Calculated properties

compound	symmetry	case	functional	computed smallest direct gap [eV]	experiment
monoclinic GaAl$_3$Sb$_2$As$_2$	Pm	uniaxially strained by +2% along [010], zero transverse strain	PBEsol+D3(BJ)	0.275	-
wurtzite zinc monoxide	-	(0001) plane strained biaxially by -2.4%	HSE06@PBE	2.560	unstrained ZnO (hexagonal, P63mc): band gap 3.3 eV
cubic BeSe (beryllium selenide)	F$\bar{4}$3m	in the BeS lattice	PBEsol+SOC	4.734	unstrained BeSe (zincblende, F-43m): smallest direct gap 5.5 eV (direct gap at zone centre)
cubic aluminium antimonide	-	uniaxially strained by -2.4% along [110], zero transverse strain	GW (G0W0@PBE)	2.375	unstrained AlSb (F-43m): smallest direct gap 2.22 eV
orthorhombic TiSiO$_4$ (titanium orthosilicate)	Cmmm	-	GW (G0W0@PBEsol)	2.850	-
MoTe2	-	sheet, -1.6% uniaxial strain in its plane, at right angles to a shortest lattice vector	HSE06@PBE	1.814	-
vacancy-ordered double perovskite rubidium hexachlorohafnate	Fm$\bar{3}$m	-	HSE	5.534	-
Pb4SSeTe2	C2/m	-	HSE	0.817	-
tetragonal MgNb$_2$O$_6$ (magnesium metaniobate)	P$\bar{4}$2$_1$m	+0.75% uniaxial deformation along [110]	HSE06@PBE	4.554	unstrained MgNb2O6 (Pbcn): optical gap 4.2 eV (single crystal, 15 K, optical absorption edge)
tetragonal KYTi$_2$O$_6$	P4/mmm	1.5 GPa	r²SCAN	2.619	-
orthorhombic In$_2$GaAlAs$_4$	Pmm2	-	SCAN	0.323	-
tetragonal HfSnSi$_2$O$_8$	I$\bar{4}$m2	-	rSCAN	3.172	-
monoclinic InTe (indium(II) telluride)	C2/m	-	SCAN	0.370	InTe (I4/mcm): band gap 0.22 eV (polycrystal, optical absorption)
orthorhombic GeSi$_2$O$_6$	C222	(100) plane strained biaxially by -2%	HSE06@PBE	6.550	-
monoclinic CdHg$_5$Te$_6$	C2	(001) plane strained biaxially by +2%	LDA	0.483	-
NaCl-type calcium monotelluride	-	-	PBE0	4.506	-